Simulation summary

Formula & Symmetry & System & Method & Remark & Result & lab value \\
\hline
Na$_2$Cu$_4$S$_3$ & C2/m & As$_{S}$ (site 1 of 3), 16.7% As-doped & PBEsol & - & cell parameter a 16.05 Å; b-axis lattice constant 3.748 Å; unit-cell edge length c 10.29 Å; average bond length at the dopant site (3 nearest neighbors) 2.318 Å; relative change in volume per atom 2.350 % & - \\
K$_4$HgP$_2$ & R-3m & - & r2SCAN & - & cell parameter a 5.654 Å; unit-cell edge length c 27.13 Å & a = 5.671, c = 26.977 Å (diffraction) \\
WSSe & R3m & freestanding sheet, thickness of 4 layers & LDA & doubtful: the gap is so narrow that the bands may be crossed or inverted & calculated min. direct gap 0.389 eV & WSSe (alloy, P63/mmc): optical gap = 1.77 eV (1 layer, micro-photoluminescence peak) \\
ScAlN2 & P4/mmm & - & r2SCAN & - & volume per atom 10 A^3/atom & - \\
Ga$_{12}$SbTe$_8$Se$_3$ & P3 & well-separated dopants & PBE+D3(BJ) & doubtful & net spin magnetization integrated over the cell 0.249 μB; maximum spin magnetic moment on a single atom 0.022 μB; pair interaction energy (negative = attractive) 0.158 eV & - \\
(001) Au surface & Im-3m & film thickness 11.6 Å & r2SCAN & doubtful: it includes the strain energy of another functional's geometry & surface energy per unit area 1.2 J/m2 & Au (Fm-3m): mean surface energy = 1.4 J/m² (solid-vapor) \\
ordered In$_{0.75}$Ga$_{0.25}$P$_{0.5}$As$_{0.5}$ & Pm & V$_{As}^{×}$ (next to 1 Ga and 3 In), supercell size: 32 atoms & PBEsol & doubtful & net spin magnetization integrated over the cell 0.320 μB; maximum spin magnetic moment on a single atom 0.035 μB & - \\
WVSe2Te2 & P-6m2 & neutral Se interstitial, 24-atom cell, from the pure elements & rVV10 & - & formation energy E$_f$ 1.9 eV & - \\
NiAgCu$_2$ & P4mm & - & MACE-MPA-0 (machine-learned potential) & - & E$_{form}$ 0.1 eV per atom & - \\
TiSi3C4 & R3m & neutral Cu interstitial, 32-atom cell, from the pure elements & PBE & doubtful: it includes the strain energy of another functional's geometry & formation energy E$_f$ 3.2 eV & - \\
(110) rock-salt YSb surface & - & film thickness 10.8 Å & optB88-vdW & - & surface energy per unit area 1.3 J/m2 & - \\
Pd$_3$Pb & Pm-3m & - & LDA & - & volume per atom 16 A^3/atom & volume = 16.16 Å³/atom (diffraction) \\
(110) NbNiSi surface & F-43m & film thickness 4.0 Å & PET-OMat-S (machine-learned potential) & - & surface energy per unit area 1.9 J/m2 & - \\
Zr$_2$Ti$_2$VN$_5$ & Imm2 & - & PET-OMat-S (machine-learned potential) & - & volume per atom 11 A^3/atom & - \\
(0001) CaMg$_2$Bi$_2$ surface & P-3m1 & film thickness 15.2 Å & PBE0@PBE & - & CBM depth below vacuum 2.6 eV & - \\
GeTiO$_3$ & R-3 & freestanding sheet, layer number N = 1 & rSCAN & - & ionisation energy 6.1 eV & - \\